Compound	Symmetry	System	Functional	Remark	Result	measured
spinel MnFe2O4	Fd-3m	-	HSEsol	-	V/N 10.7 A^3/atom	volume = 10.96 Å³/atom (diffraction)
EuMg2Sb2	No. 164	-	revPBE+D3	-	V/N 27.7 A^3/atom	volume = 29.49 Å³/atom (diffraction)
orthorhombic LaFeO3	No. 62	r2SCAN+U relaxed structure	HSE06	-	calculated min. direct gap 3.65 eV	-
RbTi2(PO4)3	R-3c	-	revTPSS	-	V/N 13.4 A^3/atom	volume = 12.97 Å³/atom (295 K, diffraction)
Ca5(PO4)3F	P63/m	-	r²SCAN+D3	-	bulk modulus B 99 GPa	bulk modulus = 94 GPa (fluorapatite, mineral, ultrasonic)
Ba2In2Se5	No. 61	-	BEEF-vdW	-	formation energy from the elements -1.31 eV per atom	-
MoI2	No. 64	-	revTPSS	it relaxed far from the starting structure	unit-cell edge length a 17.403 Å; unit cell dimension b 12.784 Å; c 12.772 Å	a = 15.803, b = 12.562, c = 12.562 Å (diffraction, on the paper's own axes)
C15 HfCo2	Fd-3m	-	vdW-DF2	-	unit-cell edge length a 7.014 Å	a = 6.896 Å (C15, 298 K)